BN (Fmm2, no. 42) by rev-vdW-DF2 -> mean atomic volume 8.9 Å³/atom; vs lab value: BN (F-43m): volume = 5.91 Å³/atom (diffraction)
Al$_{2}$AsB$_{2}$N$_{3}$ (Pmm2, no. 25), under 4 GPa pressure by mBJ (remark: doubtful) -> hole conductivity effective mass (directional harmonic mean) 1.464 m₀
ZnAl2O4 spinel (Fd-3m) by DFT-PBEsol -> compression modulus 202 GPa; vs lab value: bulk modulus = 209 GPa (gahnite, single crystal, adiabatic, natural crystal, ultrasonic)
gamma-CuI (F-43m) by DFT-PBE (remark: doubtful) -> mean high-frequency relative permittivity 6.443; vs lab value: electronic permittivity = 5.5 (optical dielectric constant)
HfN$_{2}$Zr (P4/mmm, no. 123) by DFT-PBE -> formation energy -1.96 eV atom⁻¹
HfSSe (C2/m, no. 12) by HSEsol -> calculated E$_{g}$^dir 1.313 eV
Ba2BiNbO6 (P4/mmm), at 2 GPa by DFT (LDA) -> electronic density of states near the Fermi level (within about 0.2 eV) 0.120 states/eV per atom
SSe$_{3}$Sn$_{4}$ (P4/mmm, no. 123) by DFT-PBEsol (remark: without LO-TO splitting) -> highest-frequency Γ mode without LO–TO splitting 165 cm-1
AlN$_{3}$ScY (P3m1, no. 156) by PET-MAD-S 1.6 (machine-learned potential) -> mean atomic volume 11.4 Å³/atom
CGe$_{2}$ (P3m1, no. 156) by r2SCAN+rVV10 -> electronic density of states near the Fermi level (within about 0.4 eV) 0.263 states/eV per atom
wurtzite BeO (P63mc), +1.2% biaxial strain in the (0001) plane by GW (G0W0@PBE) -> calculated bandgap energy 9.87 eV; vs lab value: unstrained BeO (P63mc): band gap = 10.4 eV
MoAg (Cmmm), -2.4% biaxial strain in the (100) plane by DFT (r2SCAN) -> mean atomic volume 16.1 Å³/atom
O$_{8}$TiVW$_{2}$ (Immm, no. 71), (001) in-plane biaxial strain of +2.4% by hybrid DFT (HSE06) (remark: not the ground state) -> calculated bandgap energy 0.00 eV
HfLi$_{7}$O$_{6}$ (R3, no. 146) by SevenNet-0 (machine-learned potential) -> compression modulus 77 GPa
BiNa$_{3}$ (Fm$\bar{3}$m, no. 225), under 2 GPa pressure by DFT (r2SCAN) -> mean atomic volume 25.4 Å³/atom
Al$_{2}$InN$_{3}$ (Cmc2$_{1}$, no. 36), -1.5% uniaxial deformation along [001] by PET-OMat-S (machine-learned potential) -> ΔE vs. the undeformed cell 1.925 meV atom⁻¹, σ (uniaxial, tension positive) -3.305 GPa
Ge2As2Te5 (P-3m1), -3% biaxial strain in the (0001) plane by DFT (LDA) -> mean atomic volume 24.9 Å³/atom
GaAlN2 (P3m1), P3m1 order with 38% unlike pairs by DFT-PBEsol -> mean atomic volume 10.9 Å³/atom
NbSi$_{8}$TiZr$_{2}$ (Pmm2, no. 25) by MACE-MPA-0 (machine-learned potential) -> formation energy -0.56 eV atom⁻¹
CoF$_{4}$Fe (Cmmm, no. 65) by DFT-PBE -> mean atomic volume 12.3 Å³/atom
HfSn3S8, sheet, +1% biaxial strain in its plane by DFT-PBE -> electron affinity (EA) 5.95 eV
HgSSeZn (P3m1, no. 156) by DFT-PBEsol -> mean atomic volume 23.9 Å³/atom
MgO$_{2}$Sn (Pmm2, no. 25), Pmm2-ordered, unlike-pair fraction 75% by PBE+D3(BJ) -> calculated bandgap energy 1.35 eV
InN$_{3}$Y$_{2}$ (P$\bar{3}$m1, no. 164), under 10 GPa pressure by PBE+D3(BJ)-ATM -> static relative permittivity 35.6